{"formula": "monoclinic InGa4N5", "sg": "P2_1, No. 4", "xc": "DFT-r2SCAN", "κL along a at room temperature (BTE, r2SCAN) [W/mK]": 70.42, "BTE-calculated b-direction phonon thermal conductivity κph at room temperature in r2SCAN [W/mK]": 81.98, "κL along c at room temperature (r2SCAN-BTE) [W/mK]": 65.83, "cutoff MFP giving half of the total lattice thermal conductivity at room temperature by the BTE with the r2SCAN meta-GGA [nm]": 403.9, "mean κ_lat at room temperature with no phonon–isotope scattering (r2SCAN phonon BTE) [W/mK]": 79.55, "four-phonon contribution to the total scattering rate of heat-carrying phonons at room temperature (BTE, r2SCAN) [%]": 3.6, "measured": "InGa4N5 (alloy, P63mc): thermal conductivity 4.7 W/(m K) (film, doped, 125 nm, along c, 295 K, time-domain thermoreflectance)"}
{"formula": "AgCu2TaSe4", "sg": "P-42m", "xc": "DFT-HSE06", "computed min. direct gap [eV]": 3.00}
{"formula": "tetragonal CdIn2SnAs4(114) slab", "sg": "I-4, No. 82", "xc": "r2SCAN+rVV10", "specific surface energy [J/m^2]": 0.8}
{"formula": "Sc3Ti4Ge2N10", "sg": "R-3m", "xc": "DFT-r2SCAN", "crystal density [g cm⁻³]": 4.98, "energy relative to the most stable decomposition products [meV atom⁻¹]": 33, "cohesive energy of the solid [eV atom⁻¹]": 6.08, "DOS(EF) [per eV per atom]": 0.24}